Simulation summary

| Formula | Space group | Case | Functional | Result | experiment |
|---|---|---|---|---|---|
| Zr3C2 | P63/mmc | at 2 GPa | PBEsol | lattice constant a 3.284 Å; lattice constant c 16.32 Å; density 6.486 g/cm³; mean distance to the nearest neighbour 2.251 Å; shortest distance from C to its first shell of neighbours 2.225 Å; longest distance from C to its first shell of neighbours 2.356 Å | - |
| Zn2SSe | P-4m2 | +2% biaxial strain in the (001) plane | PBE | lattice constant a 4.033 Å; lattice constant c 5.460 Å; density 4.521 g/cm³; mean distance to the nearest neighbour 2.416 Å; shortest distance from Se to its first shell of neighbours 2.476 Å; longest distance from Se to its first shell of neighbours 2.476 Å | - |
| Ag6BiGa | Pmm2 | -2.25% isotropic strain within the (001) plane | PBE | lattice constant a 3.093 Å; lattice constant b 9.423 Å; lattice constant c 5.353 Å; density 9.853 g/cm³; mean distance to the nearest neighbour 2.895 Å; shortest distance from Ga to its first shell of neighbours 2.952 Å | - |
| ordered W0.5Mo0.5B2 | R-3m | +0.75% isotropic strain within the (10-10) plane | PBEsol | lattice constant a 2.996 Å; lattice constant c 42.02 Å; density 9.798 g/cm³; mean distance to the nearest neighbour 1.932 Å; shortest distance from W to its first shell of neighbours 2.218 Å; longest distance from W to its first shell of neighbours 2.389 Å | - |
| AuCu2Sn3 | P-3m1 | - | PBEsol | lattice constant a 4.187 Å; lattice constant c 15.53 Å; density 9.582 g/cm³; mean distance to the nearest neighbour 2.630 Å | - |
| BaPb | Cmcm | -0.8% biaxial strain in the (001) plane | PBEsol | lattice constant a 5.266 Å; lattice constant b 12.57 Å; lattice constant c 4.819 Å; density 7.175 g/cm³; mean distance to the nearest neighbour 3.365 Å; shortest distance from Pb to its first shell of neighbours 3.109 Å | BaPb (Cmcm): a = 5.29, b = 12.6, c = 4.78 Å (on the paper's own axes) |
| α-AlLiO2 | R-3m | - | PBEsol | lattice constant a 2.802 Å; lattice constant c 14.19 Å; density 3.403 g/cm³; mean distance to the nearest neighbour 1.961 Å | a = 2.799, c = 14.18 Å (α), density 3.401 g/cm³ (α) |
| Ga | Cmce | - | PBEsol | lattice constant a 4.497 Å; lattice constant b 7.646 Å; lattice constant c 4.512 Å; density 5.970 g/cm³; mean distance to the nearest neighbour 2.495 Å; shortest distance from Ga to its first shell of neighbours 2.495 Å | a = 4.52 Å (A11, 293 K, on the paper's own axes), density 5.904 g/cm³ (orthorhombic, 302.8 K, solid) |
| AsInTb | P-6m2 | - | PBEsol | lattice constant a 4.674 Å; lattice constant c 3.791 Å; density 8.071 g/cm³; mean distance to the nearest neighbour 2.899 Å | - |
| GdVO4 | I41/amd | +2% biaxial strain in the (001) plane | PBE | lattice constant a 7.426 Å; lattice constant c 6.313 Å; density 5.194 g/cm³; mean distance to the nearest neighbour 1.844 Å; shortest distance from O to its first shell of neighbours 1.728 Å; longest distance from O to its first shell of neighbours 1.728 Å | unstrained GdVO4 (I41/amd): a = 7.199, c = 6.335 Å (powder), density 5.47 g/cm³ (single crystal) |
| B6P | R-3m | pressure: 3 GPa | PBE | lattice constant a 5.966 Å; lattice constant c 11.79 Å; density 2.629 g/cm³; mean distance to the nearest neighbour 1.760 Å; shortest distance from B to its first shell of neighbours 1.729 Å; longest distance from B to its first shell of neighbours 1.907 Å | B6P (rhombohedral, R-3m) at ambient pressure: a = 5.992, c = 11.861 Å (ceramic, hexagonal setting, powder X-ray diffraction); B6P (boron carbide type, R-3m) at ambient pressure: density 2.599 g/cm³ (300 K, pycnometric) |
| Bi3Sr5 | P6_3/mcm | - | PBEsol | lattice constant a 9.641 Å; lattice constant c 7.409 Å; density 5.931 g/cm³; mean distance to the nearest neighbour 3.360 Å; shortest distance from Bi to its first shell of neighbours 3.311 Å; longest distance from Bi to its first shell of neighbours 4.260 Å | a = 9.63, c = 7.67 Å (Mn5Si3 type), density 5.77 g/cm³ (Mn5Si3 type, X-ray diffraction) |
| F11NaTi2V | C2/m | - | PBE+U | lattice constant a 8.940 Å; lattice constant b 6.665 Å; lattice constant c 7.493 Å; β of the conventional cell 115.7 ° | - |
| Mo3ReS4Se4 | P-6m2 | -1% isotropic strain within the (0001) plane | PBE+D3(BJ) | lattice constant a 3.196 Å; lattice constant c 24.63 Å; density 6.996 g/cm³; mean distance to the nearest neighbour 2.446 Å; shortest distance from S to its first shell of neighbours 2.390 Å; longest distance from S to its first shell of neighbours 2.402 Å | - |
| CHf3N5Zr3 | Cm | uniaxial strain ∥ [100]: +1% | PBE | lattice constant a 12.39 Å; lattice constant b 3.184 Å; lattice constant c 7.766 Å; density 10.17 g/cm³; mean distance to the nearest neighbour 2.280 Å; shortest distance from N to its first shell of neighbours 2.275 Å | - |
| MoSe4Ta | P-6m2 | uniaxial strain ∥ [11-20]: +1% | PBE+D3(BJ) | lattice constant a 3.355 Å; lattice constant c 12.64 Å; density 7.940 g/cm³; mean distance to the nearest neighbour 2.559 Å; shortest distance from Ta to its first shell of neighbours 2.578 Å; longest distance from Ta to its first shell of neighbours 2.586 Å | - |
| SSe7SnW3 | P3m1 | - | PBE+D3(BJ) | lattice constant a 3.302 Å; lattice constant c 26.14 Å; density 8.441 g/cm³; mean distance to the nearest neighbour 2.586 Å; shortest distance from Sn to its first shell of neighbours 2.795 Å; longest distance from Sn to its first shell of neighbours 2.800 Å | - |
| Bi2Mg2Sr | P-3m1 | uniaxial strain ∥ [11-20]: -1.2% | PBEsol | lattice constant a 4.790 Å; lattice constant c 7.912 Å; density 5.899 g/cm³; mean distance to the nearest neighbour 3.013 Å; shortest distance from Bi to its first shell of neighbours 2.919 Å; longest distance from Bi to its first shell of neighbours 2.965 Å | - |
| Ga4Ru3 | C2/m | - | PBEsol | lattice constant a 11.64 Å; lattice constant b 4.067 Å; lattice constant c 5.098 Å; density 8.540 g/cm³; mean distance to the nearest neighbour 2.514 Å; β of the conventional cell 110.3 ° | - |
| ZnGePAs | I212121 | -2% uniaxial strain along [010] | PBE | lattice constant a 5.631 Å; lattice constant b 5.530 Å; lattice constant c 11.19 Å; density 4.648 g/cm³; mean distance to the nearest neighbour 2.399 Å; shortest distance from Ge to its first shell of neighbours 2.379 Å | - |
| BaCo4O7Y | Cmc2_1 | - | PBE+U | lattice constant a 6.393 Å; lattice constant b 11.01 Å; lattice constant c 10.37 Å | - |
| ordered Hf0.5Zr0.5O2 | Pc | +1.6% isotropic strain within the (001) plane | r2SCAN | lattice constant a 5.149 Å; lattice constant b 5.124 Å; lattice constant c 5.198 Å; density 8.081 g/cm³; mean distance to the nearest neighbour 2.078 Å; shortest distance from Zr to its first shell of neighbours 2.053 Å | - |
| Ni3Sb4Zr3 | I-43d | - | r2SCAN | lattice constant a 9.093 Å; density 8.277 g/cm³; mean distance to the nearest neighbour 2.608 Å; shortest distance from Zr to its first shell of neighbours 2.784 Å; longest distance from Zr to its first shell of neighbours 3.168 Å | a = 9.066 Å (Guinier powder X-ray diffraction) |
| As2GaSc | P3m1 | pressure: 4 GPa | PBE | lattice constant a 4.086 Å; lattice constant c 6.902 Å; density 4.402 g/cm³; mean distance to the nearest neighbour 2.492 Å; mean distance from the Ga site to its 4 nearest neighbours 2.485 Å | - |
| NbAlN2 | P-3m1 | +1.2% biaxial strain in the (0001) plane | PBE | lattice constant a 2.942 Å; lattice constant c 5.335 Å; density 6.142 g/cm³; mean distance to the nearest neighbour 2.112 Å; shortest distance from N to its first shell of neighbours 2.061 Å; longest distance from N to its first shell of neighbours 2.266 Å | - |
| P2RuW | Pmn2_1 | - | PBEsol | lattice constant a 3.040 Å; lattice constant b 5.801 Å; lattice constant c 6.223 Å; density 10.50 g/cm³; mean distance to the nearest neighbour 2.432 Å; shortest distance from W to its first shell of neighbours 2.440 Å | - |
| O7P2V | P2_1/c | -2.4% isotropic strain within the (001) plane | PBEsol | lattice constant a 8.466 Å; lattice constant b 5.010 Å; lattice constant c 13.15 Å; density 2.970 g/cm³; mean distance to the nearest neighbour 1.562 Å; shortest distance from O to its first shell of neighbours 1.511 Å | - |
| K2CoI4 | P21/m | +0.8% biaxial strain in the (001) plane | PBEsol | lattice constant a 7.595 Å; lattice constant b 7.975 Å; lattice constant c 9.604 Å; density 3.886 g/cm³; mean distance to the nearest neighbour 2.817 Å; shortest distance from Co to its first shell of neighbours 2.536 Å | - |
| O6PbSb2 | P-31m | +0.5% isotropic strain within the (11-20) plane | PBE | lattice constant a 5.383 Å; lattice constant c 5.495 Å; density 6.613 g/cm³; mean distance to the nearest neighbour 2.083 Å; shortest distance from Sb to its first shell of neighbours 2.016 Å; longest distance from Sb to its first shell of neighbours 2.021 Å | unstrained O6PbSb2 (hexagonal, P-31m): a = 5.298, c = 5.375 Å (X-ray diffraction) |
| zircon-type O4PSc | I4_1/amd | uniaxial strain ∥ [110]: -1.5% | PBEsol | lattice constant a 6.565 Å; lattice constant c 5.798 Å; density 3.720 g/cm³; mean distance to the nearest neighbour 1.644 Å; shortest distance from O to its first shell of neighbours 1.544 Å; longest distance from O to its first shell of neighbours 1.544 Å | unstrained O4PSc (tetragonal, I41/amd): a = 6.578, c = 5.79 Å, density 3.7 g/cm³ |
| La2NiO4 | Fmmm | +1.2% biaxial strain in the (110) plane | PBEsol | lattice constant a 5.338 Å; lattice constant b 5.477 Å; lattice constant c 12.56 Å; density 7.244 g/cm³; mean distance to the nearest neighbour 2.127 Å; shortest distance from Ni to its first shell of neighbours 1.912 Å | unstrained La2NiO4 (Fmmm): density 7.02 g/cm³ (powder, 298 K, from literature cell parameters, X-ray density) |
| ZnTe | P63mc | +0.75% uniaxial strain along [11-20] | PBEsol | lattice constant a 4.278 Å; lattice constant c 27.95 Å; density 5.759 g/cm³; mean distance to the nearest neighbour 2.621 Å; shortest distance from Te to its first shell of neighbours 2.619 Å; longest distance from Te to its first shell of neighbours 2.631 Å | unstrained ZnTe (zincblende, F-43m): density 5.636 g/cm³ |